First-principles data

According to r2SCAN, Sr₂N (strontium subnitride) (R3̄m) has a cell volume per atom of 29.8 Å³ per atom.
According to r²SCANh, Mg₃B₁₄C₆N₈ (P3̄) has a cell volume per atom of 9.4 Å³ per atom.
At the r2SCAN level, La₂Hg₅Ga₃ (Cmmm) shows a ΔEf of -0.39 eV per atom.
At the r²SCAN+rVV10 level, Mn(SCN)₂ (manganese(II) thiocyanate) (C2/m) shows a cell volume per atom of 17.4 Å³ per atom. Experimentally, it has a volume of 18.02 Å³/atom (2 K, diffraction).